DFT results

the (11-20) KTlAu2Te2 surface (P-3m1, No. 164) (4.7 Å film) was studied in hybrid DFT (HSE06), where its EA equals 3.4 eV.

Within PET-OMat-S (machine-learned potential), a neutral Bi-site vacancy (5-fold site) in CuHf2Bi3 (P-4m2, No. 115) (24-atom cell, from the pure elements) is found to have an energy of formation of 2.1 eV.

Within DFT (r2SCAN), Sr3PdP4 (Immm, No. 71) is found to have an electronic density of states near the Fermi level (within about 0.2 eV) of 0.213 states/eV per atom.

Ca2Zn4AlSn3 (C222, No. 21) was studied in DFT (r2SCAN), where its E_form equals -0.3 eV atom⁻¹.

Within PET-OMAD-S (machine-learned potential), the (11-20) GaAl5 surface (P-6m2, No. 187) (5.7 Å film) is found to have a surface formation energy of 0.9 J/m^2.

A substitutional P impurity at the As site in a sheet of SnAsTe3 (1 in 7) was studied in DFT (LDA) (remark: doubtful: it includes the strain energy of another functional's geometry), where its substitution energy E_sub equals 1.0 eV.

The (110) surface of Ti3TaNb (C2/m) (12.8 Å film) was studied in BEEF-vdW, where its vacuum work function equals 3.8 eV.

K2SBrCl5 (I4mm, No. 107) was studied in PET-MAD-S 1.6+D3(BJ) (machine-learned potential), where its E_form equals -1.2 eV atom⁻¹.

The (001) surface of pyrite-type GeN2 (Pa-3) (9.4 Å film) was studied in N12, where its EA equals 3.5 eV.

eta-AuSn4 (Ccce, No. 68) was studied in DFT (r2SCAN), where its electronic density of states near the Fermi level (within about 0.2 eV) equals 0.400 states/eV per atom.

Zn substituting for V (site 1 of 3) in V5S8 (C2/m) (1 in 10) was studied in DFT (LDA) (remark: doubtful: it includes the strain energy of another functional's geometry), where its substitution energy E_sub equals 1.8 eV.

Within r²SCAN+rVV10, the (010) Ag2CdSiS3Se surface (Cm, No. 8) (11.7 Å film) is found to have an ionization energy of 6.1 eV.

The (010) surface of CeCoC2 (Cc) (13.0 Å film) was studied in hybrid DFT (HSE06), where its electronic density of states near the Fermi level (within about 0.2 eV) equals 0.320 states/eV per atom.

Within hybrid DFT (HSE06), the (100) Pt2Ni5Ga2 surface (C2/m, No. 12) (10.5 Å film) is found to have a computed band gap Eg of 0.0 eV.

The (110) surface of Ra2LaOsO6 (Fm-3m) (9.1 Å film) was studied in DFT (r2SCAN) (remark: not the ground state), where its electronic density of states near the Fermi level (within about 0.2 eV) equals 0.210 states/eV per atom, its spin polarisation near the Fermi level equals 50.66 % and its largest atomic spin magnetic moment equals 1.392 μ_B.

the (10-10) Ti3MoRh2 surface (P-3m1, No. 164) (11.3 Å film) was studied in DFT (r2SCAN), where its surface formation energy equals 2.7 J/m^2.

Within r²SCAN+SOC, the (001) HfTa5Mo6 surface (Immm, No. 71) (20.4 Å film) is found to have a computed band gap Eg of 0.0 eV.

Within DFT (r2SCAN), the (010) Ta2Co3Cu3 surface (Cm, No. 8) (3.6 Å film) is found to have a computed band gap Eg of 0.0 eV.

Within DFT (r2SCAN), a substitutional Sn impurity at the Sb site in Sr4PSbI2 (P2/m, No. 10) (1 in 4) is found to have a M_tot per cell of 1 μ_B and a largest atomic spin magnetic moment of 0.400 μ_B.

Within hybrid DFT (HSE06), a (001) thin film of Pd2Ni (about 12 Å thick ({110} on the underlying cubic axes), with Pt for the outermost Pd) is found to have a computed band gap Eg of 0.0 eV.

The (100) surface of Co2NiCu (I-4m2) (5.3 Å film) was studied in HSE12s, where its electronic density of states near the Fermi level (within about 0.2 eV) equals 0.281 states/eV per atom and its largest atomic spin magnetic moment equals 2.332 μ_B.

ScHfIrRh (F-43m, No. 216) was studied in HSE12s, where its electronic density of states near the Fermi level (within about 0.4 eV) equals 0.513 states/eV per atom.

A (001) thin film of MoNi2 (about 11 Å thick, with Si for the outermost Ni) was studied in DFT (r2SCAN), where its electronic density of states near the Fermi level (within about 0.2 eV) equals 0.615 states/eV per atom.

A neutral N antisite on the C site in Hf4Ti2CN5 (P3m1, No. 156) (48-atom cell) was studied in SOGGA, where its electronic density of states near the Fermi level (within about 0.4 eV) equals 0.304 states/eV per atom.

Within hybrid DFT (HSE06), a neutral He interstitial in K3AuSn4 (Pmmn) (32-atom cell, from the pure elements) (remark: doubtful: it includes the strain energy of another functional's geometry) is found to have an energy of formation of 0.2 eV.

Within TM, Pt7Cu (Fm-3m) is found to have an electronic density of states near the Fermi level (within about 0.4 eV) of 1.157 states/eV per atom.

A neutral Zr-site vacancy in ZrSHCl (R3m, No. 160) (28-atom cell, from the pure elements) was studied in PET-OMat-S (machine-learned potential) (remark: doubtful: it includes the strain energy of another functional's geometry), where its energy of formation equals 5.3 eV.

TaMo2BC (Pmc2_1, No. 26) was studied in DFT (r2SCAN), where its density ρ equals 11.29 g/cm3, its mean nearest-neighbour (NN) spacing equals 2.330 angstrom, its length of lattice vector a equals 3.066 angstrom, its unit-cell parameter b equals 6.138 angstrom, its cell length c equals 6.184 angstrom and its average B nearest-neighbor distance equals 2.379 angstrom.

Measurements on FePt (P4/mmm) find a net moment of 1.7 μB/atom. Within DFT (PBEsol), L10 FePt (P4/mmm, No. 123) is found to have a net magnetization of 1.6 Bohr magnetons per atom.

Within SG4, a neutral La vacancy in SrLaRu2Si2 (P4mm) (24-atom cell) is found to have an electronic density of states near the Fermi level (within about 0.4 eV) of 0.566 states/eV per atom.

A substitutional Co impurity at the Ge site in chalcopyrite MgGeAs2 (1 in 10) was studied in hybrid DFT (HSE06), where its computed ε(lowest unoccupied) − ε(highest occupied) equals 0.000 eV.

Within hybrid DFT (HSE06), I substituting for Se (site 1 of 3) in Be2Zn5S4Se3 (R3m) (1 in 9) is found to have a computed largest gap near EF of 2.376 eV and a computed ε(lowest unoccupied) − ε(highest occupied) of 0.000 eV.